tetragonal SmSbTe (P4/nmm)
functional: DFT (r2SCAN)
enthalpy of formation: -1.35 eV per atom

orthorhombic LiCuMn3Se4 (Pccm)
functional: DFT (r2SCAN)
calculated density: 4.48 g/cc
formation energy with respect to competing phases: 40 meV/atom
cohesive energy per atom: 3.66 eV per atom

orthorhombic Cs2Cr3Se4 (Fmm2)
functional: DFT (PBE)
magnetic moment per atom: 0.00 μ_B/atom

TaFe5Al2 (I41md)
functional: DFT (r2SCAN)
highest magnetic moment on any atom: 2.65 Bohr magnetons
Js: 0.00 T
magnitude of the spin polarisation P at the Fermi energy: 0.0 %
E(lowest non-FM order) − E(FM): -29 meV per magnetic atom

MnCr2Se4 (Fd-3m)
functional: hybrid DFT (HSE06)
theoretical band-gap energy: 1.13 eV

monoclinic Li3ScCl6 (C2)
functional: r2SCAN+rVV10
enthalpy of formation: -2.28 eV per atom

Li2W2O7 (Imm2)
functional: DFT (PBE)
theoretical lowest direct bandgap: 4.46 eV
experiment: Li2W2O7 (P-1): band gap 4.03 eV (powder, UV-Vis diffuse reflectance)

rhombohedral SrLaCoFeO6 (R3), transition: Curie
functional: r2SCAN+U linear response, Monte Carlo
Curie temperature from linear-response exchange parameters: 496 K

orthorhombic LaPt2Si (Pnma)
functional: DFT (r2SCAN)
calculated density: 12.05 g/cc
formation energy with respect to competing phases: 84 meV/atom
cohesive energy per atom: 6.14 eV per atom
DOS at EF: 0.29 per eV per atom

orthorhombic LiNi3 (Imm2)
functional: DFT (r2SCAN)
calculated density: 7.21 g/cc
formation energy with respect to competing phases: 12 meV/atom
cohesive energy per atom: 3.87 eV per atom
DOS at EF: 0.65 per eV per atom

rhombohedral Ni3Mn5O12 (R3)
functional: r2SCAN+U
atomic volume: 9.7 Å³ per atom

monoclinic Be2GeSiN4 (Pm)
functional: r2SCANh
atomic volume: 8.7 Å³ per atom

NaRhPtB2 (Fdd2)
functional: DFT (PBE)
magnetic moment per atom: 0.00 μ_B/atom

cubic Lu7AlC2 (Fm-3m)
functional: DFT (r2SCAN)
highest magnetic moment on any atom: 0.62 Bohr magnetons
Js: 0.19 T
magnitude of the spin polarisation P at the Fermi energy: 39 %
E(lowest non-FM order) − E(FM): 17 meV per magnetic atom

trigonal TlTeBrCl6 (P3m1)
functional: r2SCAN+rVV10
calculated density: 3.14 g/cc
formation energy with respect to competing phases: 55 meV/atom
cohesive energy per atom: 2.33 eV per atom

Mg2TiC2 (P-3m1)
functional: r2SCANh
theoretical band-gap energy: 0.00 eV

Rb3Pt4Tl2In (Cmmm)
functional: DFT (r2SCAN)
compression modulus: 48 GPa

orthorhombic YbMgAg (Pnma)
functional: DFT (PBE)
atomic volume: 24.5 Å³ per atom

tetragonal Cs3Li2In3Br12 (P-4m2)
functional: DFT (r2SCAN)
magnetic moment per atom: 0.00 μ_B/atom

tetragonal manganese bismuth (P4/nmm)
functional: r2SCAN+rVV10
theoretical band-gap energy: 0.00 eV
experiment: MnBi (low-temperature phase, NiAs type, P63/mmc): band gap 0 eV (metallic, no gap)

tetragonal CsKAu2S4 (P4/mnc)
functional: DFT (r2SCAN)
calculated density: 5.23 g/cc
formation energy with respect to competing phases: 17 meV/atom
cohesive energy per atom: 3.22 eV per atom

tetragonal magnesium selenide (P42/mnm)
functional: DD-r2SCANH with spin-orbit coupling
DD-r2SCANH minimum direct gap minus fundamental gap: 0.00 eV

monoclinic NaTcO(AsO4) (C2/c)
functional: DFT (r2SCAN)
enthalpy of formation: -1.67 eV per atom

tetragonal ScTi4C5 (I4/m)
functional: DFT (PBE)
calculated density: 4.64 g/cc
formation energy with respect to competing phases: 65 meV/atom
cohesive energy per atom: 7.15 eV per atom
DOS at EF: 0.25 per eV per atom